{"formula": "SnBiSbS4", "sg": "R3m", "xc": "DFT (LDA)", "remark": "doubtful: the gap is so narrow that the bands may be crossed or inverted", "calculated energy band gap [eV]": 0.11}
{"formula": "lithium zinc cadmium phosphide Li2ZnCdP2", "sg": "No. 115", "case": "+1% [100] uniaxial strain", "xc": "HSE06@PBE", "calculated energy band gap [eV]": 1.69}
{"formula": "intermetallic Ag3Cu3Sn2", "sg": "No. 25", "case": "-1.5% biaxial strain parallel to (001), zero out-of-plane strain", "xc": "revTPSS", "calculated energy band gap [eV]": 0.00}
{"formula": "AgPb4O4Cl", "case": "sheet, +1% biaxial strain in its plane", "xc": "DFT-HSE06", "calculated energy band gap [eV]": 3.89}
{"formula": "perovskite-type rubidium niobate", "sg": "No. 38", "case": "-1.2% [001] uniaxial strain", "xc": "DFT (LDA)", "calculated energy band gap [eV]": 2.03}
{"formula": "S2Se2SnTi", "case": "atomically thin sheet", "xc": "LDA (VWN)", "calculated energy band gap [eV]": 0.00}
{"formula": "cadmium zinc tin oxide CdZnSnO4", "sg": "No. 74", "xc": "HSE06@PBE", "calculated energy band gap [eV]": 2.06}
{"formula": "NiCuAl2", "sg": "P4/mmm", "case": "+3% uniaxial strain along [001]", "xc": "DFT-PBEsol", "calculated energy band gap [eV]": 0.00}
{"formula": "zirconium hafnium nitride Zr2HfN3", "sg": "No. 164", "xc": "rev-vdW-DF2", "calculated energy band gap [eV]": 0.00}
{"formula": "Ruddlesden-Popper Ba2ZrO4", "sg": "I4/mmm", "case": "-1.5% uniaxial strain along [110]", "xc": "DFT-PBE", "calculated energy band gap [eV]": 3.15}
{"formula": "B1 calcium monotelluride", "case": "-2% [001] uniaxial strain", "measured": "unstrained CaTe (Fm-3m): optical gap = 4.1 eV", "xc": "HSE06@PBE", "calculated energy band gap [eV]": 2.27}
{"formula": "tetragonal lead titanium oxide", "sg": "No. 99", "case": "under 5 GPa", "xc": "DFT-PBEsol", "calculated energy band gap [eV]": 1.55}